Simulation summary

According to LAK, a sheet of Bi4Sb2Te9 has an ionization potential (IP) of 5.1 eV.
According to DFT-LDA, the Ga2AlP3 (11-20) surface (space group P3m1) (5.7 Å thin film) has an ionization potential (IP) of 5.7 eV.
At the DFT (PBEsol) level, the (110) surface of tetragonal BaO2 (space group I4/mmm) (10.7 Å film) shows an ionization potential (IP) of 3.2 eV.
According to DFT (PBE), the PbAl2HfO6 (11-20) surface (space group P-3m1) (7.0 Å thin film) has an ionization potential (IP) of 4.7 eV.
At the DFT-LDA level, a thin (110)-oriented layer of SrCa2F6 (around 10 Å thick, {111} surface in the parent cubic setting, substitutional Br on the outermost F sites) shows an ionization potential (IP) of 7.8 eV.
Measurements on CdS (P63mc) find an ionisation energy of 7.26 eV (photoemission). According to r²SCAN+rVV10, the wurtzite cadmium monosulfide (10-10) surface (10.7 Å thin film) has an ionization potential (IP) of 6.2 eV.
At the DFT-LDA level, a sheet of BN shows an ionization potential (IP) of 6.1 eV.
At the DFT-LDA level, the In2GaAs3 (11-20) surface (space group P3m1) (8.4 Å thin film) shows an ionization potential (IP) of 5.1 eV.
In experiments on CdSe (P63mc), the ionisation energy is 6.6 eV (photoemission threshold). At the HSE06@PBE level, the wurtzite cadmium(II) selenide (10-10) surface (space group P63mc) (14.9 Å thin film) shows an ionization potential (IP) of 6.2 eV.
According to DFT (PBE), the (100) surface of FeAlF5 (space group Immm) (5.4 Å film) has an ionization potential (IP) of 4.6 eV.
According to DFT (PBEsol), the LiNbO3-type lithium metatantalate (11-20) surface (10.3 Å thin film) has an ionization potential (IP) of 6.8 eV.
At the DFT (PBE) level, the InGa2As3 (100) surface (space group Imm2) (8.1 Å thin film) (remark: doubtful: the cell isn't fully relaxed) shows an ionization potential (IP) of 4.8 eV.